Crystal; Symmetry; System; Theory; Result; measured
hcp Ni; P63/mmc; +0.8% uniaxial strain along [1-100]; MEAM (force field); lowest optical phonon at the zone centre (negative if imaginary) 156.9 cm⁻¹; -
ZrMn3Cs2F12; No. 166; -; DFT-r2SCAN; largest spin moment on one atom 4.620 μB; -
rock-salt LuS; Fm-3m; -; PET-OMat-S (machine-learned potential); formation energy -1.87 eV per atom; formation enthalpy = -416.6 kJ/mol (powder, 298 K, Knudsen effusion mass spectrometry with Gibbs-Duhem integration)
α-AlLiO2; -; -; DFT-r2SCAN; mean electron effective mass 0.52 electron masses; -
CdZn2O3; P3m1; -1% biaxial strain in the (0001) plane; DFT-PBE; "lattice constant a 3.339 Å; lattice constant c 16.85 Å; density 5.943 g/cm³; mean distance to the nearest neighbour 2.017 Å; shortest distance from Cd to its first shell of neighbours 2.166 Å; longest distance from Cd to its first shell of neighbours 2.220 Å"; -
RhFe2V; No. 166; -; DFT-PBE; largest spin moment on one atom 0.970 μB; -
Sn2ReMoS8; No. 156; [11-20] axis strained uniaxially by +2.4%; PBE+D3(BJ); "lattice constant a 3.386 Å; lattice constant c 23.52 Å; density 5.428 g/cm³; mean distance to the nearest neighbour 2.479 Å; shortest distance from Re to its first shell of neighbours 2.410 Å; longest distance from Re to its first shell of neighbours 2.433 Å"; -
ZrHfO4; No. 4; -1.5% biaxial strain parallel to (010); MACE-MPA-0 (machine-learned potential); "energy relative to the unstrained cell 7.268 meV/atom; mean in-plane stress, positive in tension -6.888 GPa"; -